Calculated properties

Te-I by PBE+D3 => lowest optical-branch frequency at the BZ center (negative for an imaginary mode) 80.83 cm⁻¹
CaOsS3 [I4/mcm, no. 140] by BLYP => volume 21 Å3/atom
Co4Pd [Cmcm], +3% uniaxial strain along [100] by DFT-PBE => unit-cell edge length a 13.52 Å, b 4.355 Å, unit-cell edge length c 4.083 Å, mass per unit volume 9.450 g cm⁻³, average nearest-neighbor distance ⟨d_NN⟩ 2.481 Å, shortest center-to-vertex distance in the Co coordination polyhedron 2.455 Å
YTaO4 [P21] by HSE06@PBE => calculated smallest valence-to-conduction band gap at the same k-point 5.224 eV [measured: YTaO4 (C2/c): band gap = 5.0 eV (transmittance)]
FeTaS4 [Cmmm, no. 65], under biaxial strain of -0.5% in the (001) plane by SevenNet-l3i5 (machine-learned potential) => strain-induced change in total energy 0.427 meV/atom, average in-plane stress (tensile positive) -0.786 GPa
HfNb2CN2 [P3m1, no. 156] by DFT-PBE (remark: doubtful: it includes the strain energy of another functional's geometry) => formation energy -1.1 eV/atom
NaO3Cl [P21/m] by SevenNet-l3i5 (machine-learned potential) (remark: doubtful: it relaxed to a cell whose proportions differ from the given one's by over 8%) => lowest optical-branch frequency at the BZ center (negative for an imaginary mode) 41.98 cm⁻¹
NiO [P42/mmc, no. 131], in the PdO lattice by revPBE => magnetic moment 0.2 μB per atom
WB4 [Immm, no. 71], under biaxial strain of +0.75% in the (001) plane by MACE-MPA-0 (machine-learned potential) => strain-induced change in total energy 1.207 meV/atom, average in-plane stress (tensile positive) 2.986 GPa
GeBi2Te4 [I-4m2, no. 119], under an applied pressure of 2 GPa by MACE-MPA-0 (machine-learned potential) => volume 32 Å3/atom [measured: GeBi2Te4 (R-3m) at ambient pressure: volume = 29.61 Å³/atom (diffraction)]
In3GaTe4 [I422, no. 97], under biaxial strain of +3% in the (001) plane by PET-MAD-S 1.6 (machine-learned potential) => volume 34 Å3/atom
AgIn [P-6m2, no. 187], +4.5% biaxial strain in (0001), no Poisson relaxation by DFT-PBE => lowest optical-branch frequency at the BZ center (negative for an imaginary mode) 55.91 cm⁻¹